Computed values

At the r2SCAN level, YWN₃ [R3c] (-2% uniaxial strain parallel to [112̄0]) shows a calculated electronic band gap of 1.73 eV.
According to r2SCAN, Sc₂ZnAl [Fm3̄m] has a λ_ep of 0.204 and an electron mean free path at room temperature of 8.052 nm.
According to HSE06, Y₂Sc₂CSn₂ [I4/mmm] (remark: doubtful: it includes the strain energy of another functional's geometry) has a formation energy from the elements of -0.99 eV per atom.
At the PET-OMat-S (machine-learned potential) level, TaVPd₁₀ [C2/m] shows an average volume per atom of 15.2 Å^3/atom.
At the TASK level, Cd₄SSeTe₂ [R3m] shows a m_h* (harmonic average over directions) of 0.342 m0.
At the rev-vdW-DF2 level, LaPt₂Ge₂ [I4/mmm] shows a density of electronic states g(E) within roughly 0.2 eV on either side of the Fermi level of 0.609 states/eV per atom.
At the HSE06 level, CdHg₂ZnTe₄ [P3m1] shows a calculated electronic band gap of 0.65 eV.
According to TM, CdGaAlSTe₂Se [P1] has an average volume per atom of 27.7 Å^3/atom.
At the PBEsol level, tetragonal perovskite SrHfO₃ (biaxial ε_∥ = +1.5%, (100) plane) shows a low-frequency dielectric constant of 42.3. When unstrained SrHfO3 (orthorhombic perovskite, Pnma) is measured, the static permittivity is 26.2 (300 K, parallel-plate capacitance).
At the rev-vdW-DF2 level, LaLuAg2O2 [Imma] (remark: doubtful: it includes the strain energy of another functional's geometry) shows a formation energy from the elements of -2.10 eV per atom.
According to PBEsol, Ti₄Fe [I4/m] (biaxial ε_∥ = -0.8%, (001) plane) has a lowest Γ-point phonon frequency excluding acoustic modes (imaginary reported as negative) of 94.05 1/cm.
According to HSE06, Ca₃AlO [Pm3̄m] (+1% uniaxial strain parallel to [110]) has a calculated electronic band gap of 0.00 eV.
At the r2SCAN level, Y2PdZnO6 [R-3] shows an elastic Debye temperature θ_D of 389.6 K.
At the r²SCAN+D3(BJ) level, RbNaTeCl₆ [P312] shows a calculated direct band gap of 3.388 eV.
According to PET-MAD-S 1.6 (machine-learned potential), Ta₃In [P4/mmm] (+2.4% equibiaxial strain in (100), other strain components zero) has a lowest Γ-point phonon frequency excluding acoustic modes (imaginary reported as negative) of 100.3 1/cm.
According to PBEsol, BaAgCu [P6̄m2] has a calculated electronic band gap of 0.00 eV.